In experiments on unstrained S3Y2 (monoclinic, P21/m), the band gap is 2.58 eV. Within r2SCAN, orthorhombic S3Y2 (Fddd) ((001) plane strained biaxially by +1%) is found to have a theoretical Eg^dir of 2.296 eV.
trigonal GaInSSe2 (P3m1) (in the unit cell of InSbSSe2) was studied in MN15-L, where its theoretical Eg^dir equals 0.950 eV.
monoclinic Al2BNP2 (Cm) (in the unit cell of Ga2BNP2) was studied in HSE06, where its theoretical Eg^dir equals 1.219 eV.
Within DD-r2SCANH, monoclinic ordered MoTe1.25S0.75 (Cm) (shear strain of +3% between the [001] and [010] directions) is found to have a theoretical Eg^dir of 1.320 eV.
Within HSE06, monoclinic Li4S6SiSn (Cm) is found to have a theoretical Eg^dir of 2.577 eV and a directional harmonic mean hole mass ⟨1/mh*⟩⁻¹ of 1.093 m₀.
Experimentally, unstrained GeMgO3 (Pbca) has an optical gap of 5.68 eV (polycrystal, 295 K, diffuse reflectance). Within HSE06, rhombohedral GeMgO3 (R3) ((0001) plane strained biaxially by -1.2%) is found to have a theoretical Eg^dir of 4.846 eV, an elastic strain energy of 4.275 meV/atom and a half-trace of the in-plane stress tensor (compression negative) of -5.717 GPa.
Measurements on C24H12 (P21/c) find an optical gap of 2.8 eV (film, 100 nm, electron energy-loss spectroscopy). coronene (C24H12) (pressurized to 1 GPa) was studied in rVV10, where its theoretical Eg^dir equals 2.349 eV.
monoclinic Ga3SbSe4Te2 (Cm) ([100] axis strained by +1.6%, remaining dimensions unchanged) was studied in HSE06, where its theoretical Eg^dir equals 1.830 eV.
Within vdW-DF2, monoclinic C2H6Hg (P21/c) (shear strain of +1.12% between the [001] and [010] directions) is found to have a theoretical Eg^dir of 4.447 eV.
tetragonal AsCd2Na2P (P-4m2) was studied in HSEsol, where its theoretical Eg^dir equals 0.443 eV.
Within GLLB-SC, octafluoronaphthalene (C10F8) (pressurized to 1.5 GPa) is found to have a theoretical Eg^dir of 4.394 eV.
Within evGW0@r2SCAN, Ga2BPAs2 (Imm2) (+3% biaxial strain in the (001) plane) is found to have a theoretical Eg^dir of 1.365 eV.
Within DD-r2SCANH, orthorhombic MgNOSc (Pbcm) (pressurized to 3 GPa) is found to have a theoretical Eg^dir of 3.361 eV.
As measured, In0.25Ga0.75N (alloy, wurtzite, P63mc) has a band gap of 2.71 eV (film, spectroscopic ellipsometry). Within PBEsol, rhombohedral ordered In0.25Ga0.75N (R3m) is found to have a theoretical Eg^dir of 0.554 eV.
Cd3Al2S5Se (R3) (on the lattice of Zn3Al2S5Se) was studied in r2SCAN, where its theoretical Eg^dir equals 2.613 eV.
monoclinic Cd2HfN4Zr (P2/m) (in the unit cell of Mg2HfZrN4) was studied in HSE06, where its theoretical Eg^dir equals 3.243 eV, its polycrystalline shear modulus in the Voigt-Reuss-Hill approximation equals 127.6 GPa, its VRH-averaged elastic modulus E equals 337.5 GPa, its isotropic Poisson ratio (VRH) equals 0.322, its longitudinal acoustic velocity (polycrystalline average) equals 6.930 km s⁻¹ and its polycrystalline shear wave velocity equals 3.550 km s⁻¹.